Crystal & Space group & Method & Remark & Volume [Å³/atom] & experiment \\
\hline
MoSi2-type Zr$_{2}$Pd & - & EAM (force field) & - & 21.0 & volume 19.87 Å³/atom (diffraction) \\
O2 Sn1 & #137 & MACE-MPA-0+D3(BJ) (machine-learned potential) & - & 11.5 & O2 Sn1 (P42/mnm): volume 11.91 Å³/atom (diffraction) \\
Cl1 I1 Ni1 & #160 & DFT (LDA) & - & 22.4 & - \\
Ga2PSb & P3m1 & MACE-MPA-0 (machine-learned potential) & - & 25.5 & - \\
TaNbMo2As8 & Cm & DFT (PBEsol) & - & 17.2 & - \\
Ba4 Cl3 Mg2 P3 & #12 & SevenNet-0 (machine-learned potential) & - & 32.7 & - \\
alpha-Sn & - & SevenNet-0 (machine-learned potential) & - & 36.6 & volume 34.19 Å³/atom (diffraction) \\
ordered BaSe$_{0.5}$S$_{1.5}$ & #1 & DFT (PBE) & - & 31.0 & - \\
N2 Ta1 W1 & #187 & PET-OMat-S (machine-learned potential) & - & 10.7 & - \\
O4 Si1 Zn2 & #55 & rigid-ion Morse (force field) & - & 9.2 & O4 Si1 Zn2 (R-3): volume 12.46 Å³/atom (diffraction) \\
ordered Sn$_{0.375}$Si$_{0.125}$Ge$_{0.5}$ & #215 & GFN1-xTB (tight binding) & - & 26.7 & - \\
KRb2Au3Sb2 & R-3m & r²SCAN+D3(BJ) & - & 31.9 & - \\
Sn3CSi8 & Cm & PET-OMAD-S (machine-learned potential) & - & 21.0 & - \\
NaLiTaNbO6 & R3 & DFT (r2SCAN) & - & 11.3 & - \\
ordered PbSe$_{0.25}$S$_{0.75}$ & #221 & DFT (PBEsol) & - & 26.4 & - \\
Ag2 Al1 Cu1 & #119 & EAM (force field) & - & 15.8 & - \\
C3 Ge1 Si3 Sn1 & #25 & DFT (PBEsol) & - & 13.8 & - \\
Sn3PbS4 & Pm-3m & DFT (r2SCAN) & - & 25.1 & - \\
cubic antiperovskite Ba$_{3}$NBi & - & DFT (PBEsol) & - & 33.5 & - \\
Mg4AgAu3 & Im-3m & EAM (force field) & - & 19.2 & - \\
As1 Na6 P1 Se8 & #81 & revPBE & - & 27.2 & - \\
FeCoO2 & P4/mmm & DFT (PBEsol) & not the ground state & 9.4 & - \\
D1a MoNi$_{4}$ & - & DFT (PBEsol) & - & 11.2 & volume 11.66 Å³/atom (diffraction) \\
Li6Sb2Se5S & P1 & DFT (PBE) & - & 23.3 & - \\
GaAl3SbAs3 & Pm & DFT (PBEsol) & - & 24.3 & - \\
Fe2Pt2NiPd & P1 & EAM (force field) & - & 12.9 & - \\
B4 N3 P1 & #166 & r²SCAN+D3(BJ) & - & 11.1 & - \\
ordered CdSe$_{0.5}$S$_{0.5}$ & #31 & PET-OMat-S (machine-learned potential) & - & 28.0 & - \\
MoSSe & Pm & PET-MAD-S 1.6+D3(BJ) (machine-learned potential) & - & 19.3 & - \\
Cl2 Mg1 & #51 & PET-MAD-S 1.6+D3(BJ) (machine-learned potential) & - & 22.6 & Cl2 Mg1 (P-3m1): volume 22.68 Å³/atom (diffraction) \\
NbNi3 & Pmmn & PET-OMat-S (machine-learned potential) & - & 12.4 & volume 12.44 Å³/atom (diffraction) \\
ordered In$_{0.75}$Ga$_{0.25}$Se & #121 & PET-OMat-S (machine-learned potential) & - & 27.9 & - \\